First-principles data

## PtS2 (platinum disulfide), nanosheet
PBEsol results
lattice parameter along the a axis: 3.536 angstrom
average nearest-neighbor distance: 2.377 angstrom
vertical distance between the top and bottom atoms: 2.434 angstrom

## ZrPt3Se5Te3 (space group P3m1), -1% biaxial strain in the (0001) plane
PBE+D3(BJ) results
lattice parameter along the a axis: 3.825 angstrom
lattice parameter c: 21.36 angstrom
density: 8.920 g/cm3
average nearest-neighbor distance: 2.622 angstrom
minimum first-shell coordination distance d_min of Se: 2.534 angstrom
longest Se bond length in the first coordination shell: 2.716 angstrom

## hexagonal CdO6Sc2Sn (space group P-6m2)
r²SCAN results
lattice parameter along the a axis: 3.528 angstrom
lattice parameter c: 12.23 angstrom
density: 5.252 g/cm3
average nearest-neighbor distance: 2.041 angstrom
minimum first-shell coordination distance d_min of Sc: 2.106 angstrom
longest Sc bond length in the first coordination shell: 2.378 angstrom

## hexagonal FeGeSc (space group P-62m)
PBE results
lattice parameter along the a axis: 6.482 angstrom
lattice parameter c: 3.968 angstrom
density: 5.985 g/cm3
average nearest-neighbor distance: 2.583 angstrom
minimum first-shell coordination distance d_min of Ge: 2.468 angstrom
longest Ge bond length in the first coordination shell: 2.773 angstrom
observed: a = 6.547 Å

## rhombohedral Cl3GeI3InTl (space group R3m), (0001) plane strained biaxially by -2%
rev-vdW-DF2 results
lattice parameter along the a axis: 7.443 angstrom
lattice parameter c: 17.66 angstrom
density: 5.168 g/cm3
average nearest-neighbor distance: 2.720 angstrom
minimum first-shell coordination distance d_min of Ge: 2.334 angstrom
longest Ge bond length in the first coordination shell: 2.334 angstrom

## monoclinic InN8Sc6Y (space group C2/m), external pressure of 9 GPa
PBE results
lattice parameter along the a axis: 10.13 angstrom
b-axis length: 4.536 angstrom
lattice parameter c: 9.020 angstrom
density: 5.242 g/cm3
average nearest-neighbor distance: 2.219 angstrom
minimum first-shell coordination distance d_min of Sc: 2.177 angstrom

## SbRuO3 (space group P4mm)
PBEsol results
lattice parameter along the a axis: 4.033 angstrom
lattice parameter c: 3.799 angstrom
density: 7.275 g/cm3
average nearest-neighbor distance: 2.025 angstrom

## Li6V2O7 (space group C2/m)
PBE+U results
lattice parameter along the a axis: 9.802 angstrom
b-axis length: 5.848 angstrom
lattice parameter c: 5.032 angstrom
β (conventional cell): 109.3 deg

## Ruddlesden-Popper Mo2O7Sr3 (space group I4/mmm)
PBE results
lattice parameter along the a axis: 3.996 angstrom
lattice parameter c: 20.63 angstrom
density: 5.712 g/cm3
average nearest-neighbor distance: 2.147 angstrom
minimum first-shell coordination distance d_min of Sr: 2.446 angstrom
longest Sr bond length in the first coordination shell: 2.834 angstrom
observed: a = 3.967, c = 20.588 Å (powder, X-ray diffraction)

## trigonal MnO2Zn (space group P3m1), uniaxial strain ∥ [1-100]: -0.8%
PBEsol results
remark: not the ground state
lattice parameter along the a axis: 3.282 angstrom
lattice parameter c: 10.66 angstrom
density: 5.059 g/cm3
average nearest-neighbor distance: 2.003 angstrom
minimum first-shell coordination distance d_min of O: 1.982 angstrom
longest O bond length in the first coordination shell: 2.044 angstrom

## tetragonal N11Si6Y3 (space group P4bm), external pressure of 3 GPa
r²SCAN results
lattice parameter along the a axis: 9.837 angstrom
lattice parameter c: 4.816 angstrom
density: 4.199 g/cm3
average nearest-neighbor distance: 1.805 angstrom
minimum first-shell coordination distance d_min of Y: 2.336 angstrom
longest Y bond length in the first coordination shell: 2.519 angstrom

## rhombohedral Al2N5Sc2Y (space group R3m), (0001) plane strained biaxially by -1%
PBEsol results
lattice parameter along the a axis: 3.083 angstrom
lattice parameter c: 38.20 angstrom
density: 4.798 g/cm3
average nearest-neighbor distance: 2.166 angstrom
minimum first-shell coordination distance d_min of Sc: 2.205 angstrom
longest Sc bond length in the first coordination shell: 2.212 angstrom

## Sc5In2N7 (space group R-3m), +1.5% biaxial strain in the (0001) plane
PBE results
lattice parameter along the a axis: 3.295 angstrom
lattice parameter c: 54.66 angstrom
density: 5.355 g/cm3
average nearest-neighbor distance: 2.289 angstrom
minimum first-shell coordination distance d_min of N: 2.269 angstrom
longest N bond length in the first coordination shell: 2.351 angstrom

## Pt2In3Al (space group Cmmm)
PBEsol results
lattice parameter along the a axis: 8.858 angstrom
b-axis length: 12.54 angstrom
lattice parameter c: 4.426 angstrom
density: 10.29 g/cm3
average nearest-neighbor distance: 2.648 angstrom

## Ga5AsSb4 (space group Imm2), -1.5% uniaxial strain along [100]
PBE results
lattice parameter along the a axis: 4.280 angstrom
b-axis length: 21.66 angstrom
lattice parameter c: 6.138 angstrom
density: 5.313 g/cm3
average nearest-neighbor distance: 2.607 angstrom
minimum first-shell coordination distance d_min of Sb: 2.660 angstrom

## BaSrCr2O6 (space group P63/mmc)
PBE+U results
lattice parameter along the a axis: 5.640 angstrom
lattice parameter c: 9.330 angstrom